Computed values

Within DFT-LDA, Sc4AgZn (P4/mmm, tetragonal) is found to have a cell volume per atom of 20 Å³ per atom.

Within HSE06 hybrid DFT, Sc3OsRuAu (I4/mmm, tetragonal) is found to have a cell volume per atom of 17 Å³ per atom.

CMo2 (P-3m1, trigonal) (-1.5% (10-10) biaxial strain) was studied in mBEEF, where its cell volume per atom equals 12 Å³ per atom.

Co2N (dicobalt nitride) (Pnnm, orthorhombic) (+2.4% (001) biaxial strain) was studied in rev-vdW-DF2, where its cell volume per atom equals 9 Å³ per atom. In experiments on unstrained Co2N (Pnnm), the volume is 9.52 Å³/atom (diffraction).

Cs5CuO2Te (P4/mmm) (at 1.5 GPa) was studied in r2SCAN+D3(BJ)-ATM, where its cell volume per atom equals 35 Å³ per atom.

Within r2SCAN meta-GGA, La2RuSe (P4/mmm, tetragonal) is found to have a cell volume per atom of 27 Å³ per atom.

Within SevenNet-0+D3(BJ) (machine-learned potential), ZnTiO3 (Cmc21) is found to have a cell volume per atom of 11 Å³ per atom.

Within HSE06 hybrid DFT, CaAgZnSi2 (I-4m2, tetragonal) is found to have a cell volume per atom of 19 Å³ per atom.

Within BEEF-vdW, BaCd2N2 (P-3m1) is found to have a cell volume per atom of 19 Å³ per atom.

Within PET-OMat-S (machine-learned potential), Fe2NiB2 (P2/m, monoclinic) is found to have a cell volume per atom of 9 Å³ per atom.

Within HSE06 hybrid DFT, MgPt2Si2 (C2/m, monoclinic) is found to have a cell volume per atom of 16 Å³ per atom.

CsRbTe (P4/nmm, tetragonal) was studied in PBEsol+D3(BJ)-ATM, where its cell volume per atom equals 50 Å³ per atom.

Within MS0, CdZn2S2Se (I-4m2, tetragonal) is found to have a cell volume per atom of 23 Å³ per atom.

Within HISS, La2Ti2SiO9 (C2/m) is found to have a cell volume per atom of 12 Å³ per atom. Experiment gives it a volume of 12.42 Å³/atom (diffraction).

Within MACE-MPA-0 (machine-learned potential), Ga3Al2As3P2 (Cm) is found to have a cell volume per atom of 22 Å³ per atom.

hexagonal diamond Si (P63/mmc) (-1.5% biaxial strain in the (10-10) plane) was studied in GFN1-xTB (tight binding), where its cell volume per atom equals 22 Å³ per atom. When unstrained Si (Fd-3m) is measured, the volume is 20.02 Å³/atom (diffraction).